Computed values

tetragonal Sn2TiO4 (P42/mbc), +4.5% biaxial strain in the (001) plane, other dimensions held; DFT (PBEsol); hole mass (harmonic mean over directions): 0.891 m_e; energy relative to the unstrained cell: 25.38 meV/atom; mean in-plane stress, positive in tension: 5.590 GPa
La2AlLuO6 (Pm), +2% uniaxial strain along [001], other dimensions held; DFT (PBEsol) (remark: doubtful); hole mass (harmonic mean over directions): 2.265 m_e
monoclinic Ge2SeTe (Cm); r²SCAN-L; hole mass (harmonic mean over directions): 0.475 m_e; median energy of the optical transitions: 2.790 eV
tetragonal CsSrBi (P4/nmm), at 3 GPa; HLE16; hole mass (harmonic mean over directions): 1.105 m_e; median energy of the optical transitions: 3.983 eV
rhombohedral Au3NbSeTe3 (R3m); r2SCAN meta-GGA; hole mass (harmonic mean over directions): 0.307 m_e; shear modulus (Hill average): 17.61 GPa; Young's modulus (Hill average): 44.58 GPa; elastic constant C11: 54.10 GPa; elastic constant C12: 20.65 GPa
Kr (P63/mmc), +2% uniaxial strain along [1-100], other dimensions held; DFT-LDA; hole mass (harmonic mean over directions): 1.545 m_e
C18H4F4N4S4 (P-1), at 4.5 GPa; r²SCAN+rVV10; hole mass (harmonic mean over directions): 1.170 m_e
cubic BaSrZrTiO6 (F-43m); rev-vdW-DF2 (remark: doubtful); hole mass (harmonic mean over directions): 1.178 m_e
monoclinic Cs2BaCd2Se4 (C2/m); vdW-DF-cx (remark: doubtful); hole mass (harmonic mean over directions): 1.151 m_e
hexagonal cesium manganese tribromide (P63/mmc), +2% biaxial strain in the (0001) plane; HSE06 hybrid DFT (remark: not the ground state); hole mass (harmonic mean over directions): 1.069 m_e; largest spin moment on one atom: 4.620 μB [observed: unstrained CsMnBr3 (P63/mmc): ordered moment 3.3 μB (for Mn, neutron diffraction)]
orthorhombic Ba2ZnO3 (Immm); r2SCAN meta-GGA (remark: doubtful); hole mass (harmonic mean over directions): 1.637 m_e
La2STeH2 (P-3m1), +1% uniaxial strain along [1-100]; PBEsol+D3(BJ) (remark: doubtful); hole mass (harmonic mean over directions): 0.619 m_e
rhombohedral Cd3HgZn4Se8 (R3m), at 3 GPa; r2SCAN meta-GGA; hole mass (harmonic mean over directions): 0.324 m_e
C20H28Br2O4 (P21/c), at 2 GPa; r²SCAN+D3(BJ); hole mass (harmonic mean over directions): 3.402 m_e
triclinic C6H4ClNO2 (P-1), at 3 GPa; r²SCAN+rVV10; hole mass (harmonic mean over directions): 2.521 m_e
triclinic C9H5N (P-1), +1.5% biaxial strain in the (010) plane; r²SCAN+rVV10 (remark: doubtful: the cell may not be fully relaxed); hole mass (harmonic mean over directions): 3.254 m_e